r²SCAN gives Sc2IrC2 in I4/mmm a volume of 13.4 Å³/atom.

r²SCAN gives tetragonal TiVGe in P4/nmm a volume of 14.9 Å³/atom.

r²SCAN gives monoclinic Sr3TiO5 in C2 a volume of 14.6 Å³/atom.

r²SCAN gives rhombohedral Al2SiCN2 in R3m a volume of 10.4 Å³/atom.

GGA-PBE predicts that monoclinic PdTa2S6 in C2/m has a volume of 23.3 Å³/atom.

r²SCAN gives BP in P-3m1 a volume of 11.7 Å³/atom. Measurements on BP (F-43m) find a volume of 11.68 Å³/atom (diffraction).

r²SCAN gives triclinic K3SrTlSn3 in P-1 a volume of 37.8 Å³/atom.

r2SCAN+U gives Mn2VO6 in P1 a volume of 9.8 Å³/atom.